TiNb2TaC4 (P2/m) (+1.2% biaxial strain in the (100) plane) was studied in GGA-PBE, where its unit-cell edge length a equals 5.409 Å, its b-axis length equals 3.181 Å, its unit-cell edge length c equals 5.516 Å, its ρ equals 8.605 g/cc, its average nearest-neighbor distance equals 2.226 Å and its shortest Ti nearest-neighbour distance equals 2.216 Å. GaB2Al3P6 (P31m) was studied in PET-OMat-S (machine-learned potential), where its formation enthalpy equals -0.35 eV/atom. Ag8Cu7Al (P3m1) (+0.75% uniaxial strain along [11-20]) was studied in PET-OMat-S (machine-learned potential), where its energy relative to the unstrained structure equals 0.203 meV/atom and its longitudinal stress in uniaxial tension (+) or compression (−) equals 0.566 GPa. A 2D sheet of S₄Se₂Ta₃ (cell parameters taken from Mo₃Se₂S₄) was studied in r²SCAN, where its mean density of states in a window of roughly ±0.2 eV centred on EF equals 0.722 states/eV per atom. tetragonal MnO₆Sr₂Zr (No. 123) was studied in SCAN (remark: not the ground state), where its net magnetic moment μ equals 0.30 Bohr magnetons per atom. Within revPBE, tetragonal HfO₄Sn (No. 88) is found to have a V/N of 11.9 Å3/atom. Within GLLB-SC, rutile GeO2 (P42/mnm) (-0.8% uniaxial strain along [100]) is found to have a hole effective mass mh* harmonically averaged over directions of 1.637 m0. monoclinic ordered Ta₀.₅Nb₀.₅Bi (No. 7) was studied in HSE (remark: doubtful: the step to a band edge, which was taken from another method's bands, may not hold here), where its computed band gap equals 0.00 eV. In the lab, CeRhIn5 (P4/mmm) shows an ordered moment of 0.54 μB (for Ce, at 1.5 K, by neutron diffraction, on a single crystal). Within GGA-PBE, CeRhIn5 (P4/mmm) (-3.6% biaxial strain in the (001) plane) is found to have a spin polarisation of the electronic states near the Fermi level of 48.48 %, a maximum site-projected spin moment of 0.683 μB, an energy relative to the unstrained structure of 27.20 meV/atom and a mean in-plane normal stress in the tension-positive convention of -5.198 GPa. InGa2AlO6 (R3) (+1% uniaxial strain along [1-100]) was studied in r²SCAN, where its energy relative to the unstrained structure equals 0.866 meV/atom and its longitudinal stress in uniaxial tension (+) or compression (−) equals 2.799 GPa. WTiS2Se2 (P3m1) was studied in GFN1-xTB (tight binding) (remark: doubtful: it relaxed to a cell whose proportions differ from the given one's by over 8%), where its V/N equals 17.7 Å3/atom. Within GGA-PBEsol, trigonal AsClCu₂ (No. 156) (+1% (0001) biaxial strain) is found to have a mean density of states in a window of roughly ±0.2 eV centred on EF of 0.393 states/eV per atom, a mean carrier speed at the Fermi energy of 4.826 10⁵ m/s, an energy relative to the unstrained structure of 0.766 meV/atom and a mean in-plane normal stress in the tension-positive convention of 0.858 GPa. rhombohedral GaN₂Y (No. 160) was studied in PET-OMat-S (machine-learned potential), where its formation enthalpy equals -0.83 eV/atom. PtPdTe4 (P21/c) (+1.2% uniaxial strain along [001]) was studied in LDA, where its energy relative to the unstrained structure equals 0.887 meV/atom and its longitudinal stress in uniaxial tension (+) or compression (−) equals 0.966 GPa. magnesite (MgCO3) (R-3c) (+2% biaxial strain in the (0001) plane) was studied in HSE06@PBE, where its computed band gap equals 7.12 eV. Within r²SCAN, trigonal Pt₃Se₁₀Zr₂ (No. 164) (remark: doubtful: it includes the strain energy of another functional's geometry) is found to have a formation enthalpy of -0.88 eV/atom. Within GGA-PBE, orthorhombic BRe₃ (No. 63) (under 6 GPa pressure) is found to have a mean density of states in a window of roughly ±0.2 eV centred on EF of 0.547 states/eV per atom. Within GGA-PBE, AlAg (R-3m) (remark: doubtful) is found to have a mean carrier speed at the Fermi energy of 9.565 10⁵ m/s. Within PBE+D3(BJ), a sheet of WMo2SnTe8 (+2.25% uniaxial strain in its plane, at right angles to a shortest lattice vector, other dimensions held) is found to have an average nearest-neighbor distance of 2.776 Å, a thickness between the outermost atoms of 11.14 Å, a shortest Sn nearest-neighbour distance of 2.919 Å and a longest Sn–X distance (X = first-shell neighbor) of 3.497 Å. rhombohedral AlCr₂Se₆Ta (No. 146) was studied in HSEsol, where its maximum site-projected spin moment equals 2.946 μB. monoclinic AlN₈Sc₆Y (No. 12) (under uniaxial strain of +0.8% in the [001] direction) was studied in PET-OMAD-S (machine-learned potential), where its energy relative to the unstrained structure equals 0.746 meV/atom and its longitudinal stress in uniaxial tension (+) or compression (−) equals 2.626 GPa. Within LDA, cubic AgCu₂Sn (No. 216) is found to have a mean density of states in a window of roughly ±0.2 eV centred on EF of 0.209 states/eV per atom and a mean carrier speed at the Fermi energy of 12.57 10⁵ m/s. orthorhombic GeO₆Si₂ (No. 21) (under uniaxial strain of +1.6% in the [001] direction) was studied in GGA-PBE, where its energy relative to the unstrained structure equals 0.910 meV/atom and its longitudinal stress in uniaxial tension (+) or compression (−) equals 1.298 GPa. Within LDA, alpha-tungsten monoboride (No. 141) (-3% (001) biaxial strain, out-of-plane dimension fixed) is found to have a mean density of states in a window of roughly ±0.2 eV centred on EF of 0.279 states/eV per atom and a mean in-plane normal stress in the tension-positive convention of -30.21 GPa. Within GGA-PBEsol, trigonal AlN₃ScY (No. 156) is found to have a V/N of 14.1 Å3/atom. BaSrZr2O6 (P4/mmm) (-4.5% biaxial strain in the (001) plane, other dimensions held) was studied in rigid-ion Morse (force field), where its energy relative to the unstrained structure equals 104.3 meV/atom and its mean in-plane normal stress in the tension-positive convention equals -29.37 GPa. Al5PAs4 (R3m) was studied in GFN1-xTB (tight binding), where its lowest q = 0 optical phonon frequency ν_opt (minus sign if imaginary) equals 39.28 cm^-1. orthorhombic B₂Fe₃Ni (No. 42) (under uniaxial strain of -3% in the [001] direction, other dimensions fixed) was studied in LDA, where its net magnetic moment μ equals 0.87 Bohr magnetons per atom. rhombohedral AuInNa₆S₄ (No. 148) was studied in GGA-PBE, where its electron band mass equals 0.87 m0. A 2D sheet of PtSe₄Sn (+1.5% in-plane biaxial strain) was studied in optB88-vdW, where its valence band maximum below the vacuum level equals 5.79 eV. Within GFN1-xTB (tight binding), orthorhombic GeN₄Si₂ (No. 74) (+1.6% (001) biaxial strain, out-of-plane dimension fixed) is found to have a computed minimum direct energy gap of 1.152 eV. trigonal Ga₂H₂Pb (No. 164) was studied in PET-OMat-S (machine-learned potential) (remark: without LO-TO splitting), where its highest Γ-point phonon frequency equals 1275 cm^-1.